Calculated properties

When a two-dimensional structure of PtPdSe2S2 (P-1, #2) (1 layer) is calculated with GLLB-SC, the calculated smallest direct gap is 2.237 eV.
We ran PBEsol on the (010) ordered Ge0.5Si0.5O2 surface (Pc, #7) (14.1 Å film) and found that its specific surface energy is 1.53 J/m².
When the (10-11) mitrofanovite Pt3Te4 surface (3.4 Å film) is calculated with PBE, the average nearest-neighbour interatomic distance is 2.589 Å, the vertical distance between the film's topmost and bottommost nuclei is 1.648 Å and the shortest nearest-neighbor distance is 2.558 Å.
When InCo2HfSc (Cmmm, #65) is calculated with LDA, the E_f is -0.42 eV/atom.
When Au2K6Si3Ge5 (Pm, #6) is calculated with r2SCAN, the V/N is 29.9 Å3/atom.
We ran AM05 on a neutral missing selenium atom (v_Se) (site 2 of 2) in Mn6TeSe5 (R32, #155) (24-atom cell, from the pure elements) (remark: doubtful: it includes the strain energy of another functional's geometry) and found that its ΔE_f is 3.67 eV.
When the (001) NbTi2N3 surface (I4/mmm, #139) (19.2 Å film) is calculated with r2SCAN+rVV10, the work function Φ is 3.16 eV.
When BPS2O2 (C2, #5) is calculated with MACE-MPA-0 (machine-learned potential), the highest Γ-point phonon frequency of the simulation cell is 881.2 cm⁻¹.
We ran LDA on a tin substitutional on antimony (Sn_Sb) (site 4 of 5) in In6AsSb5 (P3m1, #156) (20% Sn) and found that its calculated HOMO-LUMO gap is 0.000 eV.
When ordered Sn0.5Ge0.5O2 (Cmmm, #65) is calculated with PBE0@PBE, the calculated energy gap is 3.07 eV.
When a sheet of Sn2Ge2Se3S5 is calculated with PBE+D3(BJ) (remark: doubtful: it includes the strain energy of another functional's geometry), the enthalpy of mixing from the two-dimensional end members SnGeSe4 and SnGeS4 of the same structure type is -1.445 meV/atom.
When the (100) BiSrO2Br surface (Cmcm, #63) (8.8 Å film) is calculated with HSE06, the calculated smallest direct gap is 2.353 eV.
When the (010) surface of Cd3ZnSe4 (Cm) (4.2 Å film) is calculated with PBEsol+D3(BJ) (remark: doubtful: it includes the strain energy of another functional's geometry), the specific surface energy is 0.55 J/m².
When TaCu3Se3S (R3m, #160) is calculated with PET-OMat-S+D3(BJ) (machine-learned potential), the mixing energy relative to Cu3TaS4 and Cu3TaSe4 in the P-43m structure is -2.946 meV/atom.
We ran PBE on a neutral missing tellurium atom (v_Te) (site 4 of 4) in ordered GeS0.2Te0.8 (Cm, #8) (30-atom cell, from the pure elements) and found that its ΔE_f is 2.25 eV.
We ran LDA on a neutral Al vacancy (site 2 of 2) in GaAl2N3 (P63mc) (48-atom cell) (remark: doubtful: the moment doesn't fit the electron count, so bands are partly filled on this k-mesh) and found that its total magnetic moment per cell is 1.44 μ_B and its largest local magnetic moment (spin contribution) is 0.282 μ_B.
We ran MACE-MPA-0 (machine-learned potential) on the (11-20) NiRuSi4 surface (R-3m, #166) (3.9 Å film) and found that its specific surface energy is 1.28 J/m².
We ran HSE06@PBE on the (11-20) ordered Mg0.25Zn0.75O surface (P3m1, #156) (6.6 Å film) and found that its calculated smallest direct gap is 3.492 eV. When Mg0.25Zn0.75O (alloy, P63mc) is measured, the band gap is 3.83 eV (film, optical absorption).
We ran MACE-MPA-0 (machine-learned potential) on a neutral missing phosphorus atom (v_P) (site 3 of 3) in Al2GaIn3P6 (P-4m2, #115) (24-atom cell, from the pure elements) and found that its ΔE_f is 2.41 eV.
We ran non-SCC DFTB+LJ (tight binding) on a two-dimensional structure of boron nitride (P-6m2, #187) (2 layers) and found that its m_e* is 0.53 m_0.
When FeSi-type RuSi (P213) is calculated with PBEsol, the calculated widest gap in the density of states around E_F is 0.239 eV and the calculated HOMO-LUMO gap is 0.239 eV. As measured, it has a band gap of 0.26 eV (electrical transport).
We ran PBE on the (100) Ni2Mo2W surface (C2/m, #12) (4.0 Å film) and found that its work function Φ is 4.76 eV.
We ran PBE on the (111) fcc gold surface (4.7 Å film) (remark: doubtful: it includes the strain energy of another functional's geometry) and found that its specific surface energy is 0.61 J/m². When Au (Fm-3m) is measured, the mean surface energy is 1.41 J/m² (at melting point, in vacuum, zero creep).
We ran optB86b-vdW on Si4Ge2CSn (Pm, #6) and found that its calculated energy gap is 0.00 eV.
When HgCdSeTe (Pmm2, #25) is calculated with PBE, the cell parameter a is 4.558 Å, the length of lattice vector b is 4.564 Å and the c lattice constant is 6.419 Å.
We ran PBEsol on the (100) Ni3Pd surface (Pmmn, #59) (6.2 Å film) and found that its work function Φ is 5.24 eV.
When Pd2SrAs2 (P4/mmm, #123) is calculated with AM05+SOC, the electronic DOS in a window of about ±0.4 eV centered on the Fermi energy is 0.428 states/eV per atom.
When platinum digermanide (Pnnm, #58) is calculated with WC, the electronic DOS in a window of about ±0.4 eV centered on the Fermi energy is 0.360 states/eV per atom.
We ran PBEsol on a film, in (100) orientation, of Mg3H2Cl4 (about 7 Å thick (on the ordered crystal's own axes), with I for the outermost Cl) and found that its EA is 3.18 eV.
When the (100) PtIrGe2 surface (Pmn21, #31) (9.1 Å film) is calculated with r2SCAN, the work function Φ is 4.87 eV.
When ordered CdS0.5Te0.5 (P3m1, #156) is calculated with HSE06, the calculated energy gap is 0.87 eV.
When the (11-20) magnesium silicon nitride surface (R-3m, #166) (5.7 Å film) is calculated with PBE, the EA is 2.56 eV.